When Pb$_3$SnLa$_4$O$_4$ [I4mm] is calculated with HSE06 hybrid DFT, the formation energy is -2.24 eV/atom.
We ran DFT (PBEsol) on Bi$_2$Sn$_2$Ca$_3$Ba [Fmmm] and found that its formation energy is -0.68 eV/atom.
When LiYTe2 [P3m1] is calculated with r2SCAN meta-GGA, the lattice constant a is 4.401 Å, the lattice constant c is 7.512 Å, the density is 4.627 g/cm³ and the mean distance to the nearest neighbour is 2.833 Å.
When WC-type ZrSe is calculated with r2SCAN+rVV10, the volume is 20.0 Å³/atom.
We ran HSE06 hybrid DFT on SnGe4SSe4 [R3m] and found that its calculated smallest direct gap is 0.656 eV and its hole mass (harmonic mean over directions) is 0.296 m_e.
When PbSnSSe [P2/m] (-1% uniaxial strain along [100]) is calculated with r2SCAN meta-GGA, the longest distance from Sn to its first shell of neighbours is 2.967 Å and the mean transverse strain is 0.344 %.
When Ge3O4 [P21/c] (-0.75% uniaxial strain along [001]) is calculated with rVV10 (remark: without LO-TO splitting), the highest zone-center phonon frequency is 718 cm-1.
We ran HSE06 hybrid DFT on MgSnSe2 [R-3m] and found that its calculated smallest direct gap is 0.896 eV.
When γ-InSe [R3m] (at 6 GPa) is calculated with rev-vdW-DF2, the calculated smallest direct gap is 0.549 eV. In experiments on InSe (rhombohedral, R3m) at ambient pressure, the smallest direct gap is 1.35 eV.
We ran vdW-DF on 2H-WSe$_2$ and found that its volume is 23.3 Å³/atom. Experimentally, WSe2 (P63/mmc) has a volume of 20.26 Å³/atom (diffraction).
When Cs$_6$Br$_5$Cl [P$\bar{6}$2m] is calculated with HSE06 hybrid DFT, the calculated band gap is 5.46 eV.
We ran HISS on CdGeAs$_2$ [I$\bar{4}$2d] (at the lattice parameters of ZnGeAs$_2$) and found that its calculated smallest direct gap is 1.661 eV. Experiment gives unstrained CdGeAs2 (I-42d) a band gap of 0.53 eV (0 K).
When ThNa$_2$Br$_6$ [P$\bar{3}$1m] is calculated with optB88-vdW, the hole mass (harmonic mean over directions) is 1.214 m_e.
When Al$_3$PtNb$_2$ [Cmmm] ((001) biaxial strain, ε = -1%) is calculated with DFT (PBEsol), the density of states within about 0.2 eV of the Fermi level is 0.299 states/eV per atom, the energy relative to the unstrained cell is 2.783 meV/atom and the mean in-plane stress, positive in tension is -2.995 GPa.
When Be$_2$SSe [P$\bar{4}$m2] (ε_[110] = +1.6%, uniaxial) is calculated with r2SCAN meta-GGA, the energy relative to the unstrained cell is 1.421 meV/atom and the uniaxial stress, positive in tension is 1.880 GPa.
We ran r2SCAN meta-GGA on Mg$_5$Se$_2$Te$_3$ [I$\bar{4}$m2] (ε_[001] = -1.6%, uniaxial) and found that its static dielectric constant is 7.2.
We ran HSE06 hybrid DFT on TaTiSi [I4/mmm] and found that its lowest optical phonon at the zone centre (negative if imaginary) is 102.9 cm⁻¹.
When V$_2$Nb [Fd$\bar{3}$m] is calculated with HISS, the calculated band gap is 0.00 eV.
When Li$_2$SiS$_3$ [Cmc2$_1$] (at 2 gigapascals) is calculated with r2SCAN meta-GGA, the lattice constant a is 11.44 Å, the lattice constant b is 6.646 Å, the lattice constant c is 5.900 Å, the density is 2.045 g/cm³, the mean distance to the nearest neighbour is 2.188 Å and the shortest distance from Li to its first shell of neighbours is 2.375 Å. In the lab, Li2SiS3 (Cmc21) shows a = 11.664, b = 6.735, c = 5.926 Å (300 K, powder X-ray diffraction, on the paper's own axes). In the lab, Li2SiS3 (equilibrium orthorhombic, Cmc21) at ambient pressure shows a density of 1.97 g/cm³ (calculated from lattice parameters).
When Cu$_2$Pt$_3$ [R$\bar{3}$m] is calculated with r2SCAN+D3(BJ), the formation energy is -0.14 eV/atom.
When WC-type ZrTe ((10$\bar{1}$0) biaxial strain, ε = +0.8%) is calculated with HSE06 hybrid DFT, the energy relative to the unstrained cell is 1.727 meV/atom and the mean in-plane stress, positive in tension is 1.480 GPa.
When TaRb$_3$SeTe$_3$ [R3m] (at the lattice parameters of K$_3$TaSeTe$_3$) is calculated with N12, the calculated smallest direct gap is 1.377 eV.
When LaZrPt2Ge2 [P-3m1] is calculated with r2SCAN meta-GGA, the formation energy is -1.11 eV/atom.
When rocksalt ZrP is calculated with rSCAN, the formation energy is -1.53 eV/atom.
When Pt$_2$SnS$_2$TeSe$_3$ [Cm] is calculated with HISS+SOC, the calculated band gap is 0.90 eV.
When Mg$_2$SiO$_4$ [Fd$\bar{3}$m] ((110)-plane biaxial strain: +3%, cell clamped out of plane) is calculated with HSE06 hybrid DFT, the calculated band gap is 6.20 eV. When unstrained Mg2SiO4 (forsterite, Pnma) is measured, the band gap is 8.7 eV (300 K, normal-incidence specular reflectance).
When Pd$_3$CaB [P4mm] is calculated with DFT (PBEsol) (remark: without LO-TO splitting), the highest zone-center phonon frequency is 532 cm-1.
We ran HISS on MgScSe2 [P4/mmm] and found that its density of states within about 0.2 eV of the Fermi level is 0.320 states/eV per atom and its mean Fermi velocity is 7.312 10⁵ m/s.
When IrFrF$_6$ [R$\bar{3}$] is calculated with r2SCAN meta-GGA (remark: doubtful: two programs disagree under PBEsol), the lattice constant a is 7.968 Å.
When AuCaBaSb [F$\bar{4}$3m] is calculated with mTASK, the mean electron effective mass is 0.20 m_e.
When Mg2HgSeTe2 [Cm] is calculated with HSE12s, the calculated smallest direct gap is 1.943 eV.
We ran r2SCAN+rVV10 on MnCaBr$_6$ [C2] and found that its density is 3.952 g/cm³, its mean distance to the nearest neighbour is 2.507 Å, its lattice constant a is 6.792 Å, its lattice constant b is 11.75 Å, its lattice constant c is 6.458 Å and its β of the conventional cell is 110.5 °.